First-principles data

TaNbCS (space group No. 44), (010) face, 6.3 Å thin film by GGA-PBEsol → E_vac − EF 4.7 eV
W4Cr (space group R-3m), (0001) surface, 4.5 Å film by GGA-PBE → average nearest-neighbor distance ⟨dNN⟩ 2.480 Å, slab thickness between the outermost nuclei 3.238 Å, minimum atomic pair distance r_min 2.429 Å
CuBr2 (space group No. 12), biaxially strained by -0.8% in the (001) plane by GGA-PBE → D(E) averaged from about 0.4 eV below to about 0.4 eV above EF 0.616 states/eV per atom
Ni6GeSi5 (space group No. 6) by SevenNet-0 (machine-learned potential) → atomic volume 12 A^3/atom
TiO2 (space group No. 62), (001) face, 13.5 Å thin film by GGA-PBEsol → surface energy 0.8 J/m2 [measured: TiO2 (rutile, P42/mnm): mean surface energy = 2.2 J/m² (calorimetry)]
Al4TaNb3O16 (space group No. 71), neutral vacancy on the aluminum sublattice (site 1 of 2), 24-atom supercell by r²SCAN → net spin magnetic moment per cell 2.999 μ_B, maximum local spin moment 0.433 μ_B
Li2CaGeO4 (space group No. 121), (100) face, 12.8 Å thin film by GGA-PBEsol → ionisation energy 7.1 eV
TiSnSe4, 2D sheet by GGA-PBEsol → E_vac − EF 5.8 eV
CoFe (space group No. 187), (11-20) face, 6.1 Å thin film by GGA-PBE (remark: doubtful: it includes the strain energy of another functional's geometry) → surface energy 2.7 J/m2
double perovskite Ba2LiReO6 by GGA-PBE → average high-frequency dielectric constant 4.717, zero-frequency electronic refractive index (directional average) 2.172, refractive index difference ne − no 0.000
sulvanite Cu3VS4 (space group No. 215) by GGA-PBE → atomic volume 20 A^3/atom [measured: volume = 19.59 Å³/atom (diffraction)]
SnSiO4 (space group No. 65) by SevenNet-l3i5 (machine-learned potential) → G_VRH 122.1 GPa, E_VRH 308.1 GPa
pseudocubic CdIn2Se4, neutral indium-on-cadmium antisite defect, 28-atom supercell by r²SCAN → calculated largest energy gap near the Fermi level 1.228 eV, calculated energy separation between the highest filled and lowest empty states 0.000 eV [measured: undoped CdIn2Se4 (P-42m): band gap = 1.55 eV (photocurrent spectral response in a photoelectrochemical cell)]
GaAlSb2 (space group No. 156), (11-20) face, 4.4 Å thin film by GGA-PBE → calculated electronic band gap 1.4 eV
InGaNAs (space group R3m), (11-20) surface, 3.7 Å film by GGA-PBE → electron affinity (EA) 3.9 eV
NbIrSi (space group No. 62), (001) face, 7.3 Å thin film by LDA → D(E) averaged from about 0.2 eV below to about 0.2 eV above EF 0.789 states/eV per atom